First-principles data

Ag3Sc2InSe6 (space group C2/m) was studied in optB88-vdW, where its calculated electronic band gap equals 0.91 eV.
Within DFT (LDA), ordered Cs0.5Rb0.5AuF4 (space group Imm2) is found to have a calculated electronic band gap of 2.38 eV.
ThTeF2 (space group Pmmn) was studied in revM06, where its calculated electronic band gap equals 3.70 eV.
Ba2PbSrO4 (space group Cmmm) was studied in hybrid DFT (HSE06), where its calculated electronic band gap equals 3.47 eV.
IrAgCu3 (space group Cm) (+3.6% biaxial strain in the (001) plane, other dimensions held) was studied in HSE12s, where its calculated electronic band gap equals 0.00 eV.
Ti3NbCN3 (space group R3m) was studied in optPBE-vdW, where its calculated electronic band gap equals 0.00 eV.
B2NAs (space group P-4m2) (+1.6% uniaxial strain along [001], other dimensions held) was studied in hybrid DFT (HSE06), where its calculated electronic band gap equals 0.71 eV.
Within PBEsol+DMFT, Cr3Al (space group Fm-3m) is found to have a calculated electronic band gap of 0.00 eV.
Within vdW-DF3-opt2, Ge3S5Se (space group Cm) (ε_biax = +3% in the (001) plane) is found to have a calculated electronic band gap of 0.18 eV.
Mg2PbSiAs4 (space group I-4) was studied in hybrid DFT (HSE06), where its calculated electronic band gap equals 1.28 eV.
Ca3S2Te (space group P-3m1) (ε_biax = -1.5% in the (0001) plane) was studied in TASK, where its calculated electronic band gap equals 2.21 eV.
Mg5ZnO6 (space group P-6m2) (at 2 GPa) was studied in hybrid DFT (HSE06), where its calculated electronic band gap equals 4.46 eV.
ZnAl2HfO6 (space group R3) was studied in DD-r²SCANH, where its calculated electronic band gap equals 7.41 eV.
AuAg2Zn (space group P4/mmm) was studied in WC, where its calculated electronic band gap equals 0.00 eV.
LiBa2NbO6 (space group Fm-3m) was studied in DFT-PBEsol, where its calculated electronic band gap equals 0.00 eV.
Within HSE12s, B6N2P2SbAs (space group P1) is found to have a calculated electronic band gap of 1.38 eV.
Within hybrid DFT (HSE06), RbTaF6 (space group Fm-3m) (+1% uniaxial deformation along [111]) is found to have a calculated electronic band gap of 8.81 eV.
ScIrRhAl (space group I-4m2) was studied in DFT-PBEsol, where its calculated electronic band gap equals 0.00 eV.
Within DFT-PBEsol, beta-TeO3 (ε_biax = -4.5% in the (11-20) plane) is found to have a calculated electronic band gap of 1.68 eV. In experiments on unstrained TeO3 (VF3-type rhombohedral (phase I, beta-TeO3), R-3c), the band gap is 3.25 eV (powder).
Within r²SCANh, ZnSe (space group P3m1) is found to have a calculated electronic band gap of 2.52 eV. In the lab, ZnSe (F-43m) shows a band gap of 2.8 eV (bulk).
Li2O (space group Pnma) was studied in DFT-PBEsol, where its calculated electronic band gap equals 5.66 eV. Experiment gives Li2O (Fm-3m) a band gap of 8.0 eV (single crystal).
Within hybrid DFT (HSE06), HfTiSn2C4 (space group P3m1) (-3% biaxial strain in the (11-20) plane, other dimensions held) is found to have a calculated electronic band gap of 1.81 eV.
Within PBEsol+D3(BJ), cristobalite-type BAsO4 (space group I-4) is found to have a calculated electronic band gap of 4.39 eV.
InGe2SbSe5 (space group P3m1) was studied in rVV10, where its calculated electronic band gap equals 0.00 eV.
Within hybrid DFT (HSE06), ZnSbO2I (space group P2_1/m) (remark: doubtful: it relaxed to a cell whose proportions differ from the given one's by over 8%) is found to have a calculated electronic band gap of 2.81 eV.
Hf2N2Te (space group P6_3/mmc) was studied in DFT (LDA), where its calculated electronic band gap equals 0.00 eV.
LiInSe2 (space group P-4m2) (at the lattice parameters of LiGaSe2) was studied in hybrid DFT (HSE06), where its calculated electronic band gap equals 2.54 eV. As measured, unstrained LiInSe2 (Pna21) has a band gap of 2.83 eV (298 K).
Within DFT-PBEsol, C40 TaGe2 (space group P6_422) is found to have a calculated electronic band gap of 0.00 eV. In experiments on it, the band gap is 0 eV (C40, a metal, no gap).
Within DFT-PBEsol, LiSrP (space group P6_3/mmc) is found to have a calculated electronic band gap of 1.20 eV.
CsClF6 (space group R-3m) (-1% uniaxial deformation along [11-20]) was studied in hybrid DFT (HSE06), where its calculated electronic band gap equals 4.63 eV.
Within hybrid DFT (HSE06), ordered Mg0.4Cd0.6S0.8Se0.2 (space group R3m) (ε_biax = -0.75% in the (10-10) plane) is found to have a calculated electronic band gap of 2.12 eV.
NiAs-type MgSe (space group P63/mmc) (+0.75% biaxial strain in the (0001) plane) was studied in DFT (LDA), where its calculated electronic band gap equals 2.15 eV. Experiment gives unstrained MgSe (zinc blende, F-43m) a band gap of 4.05 eV (300 K).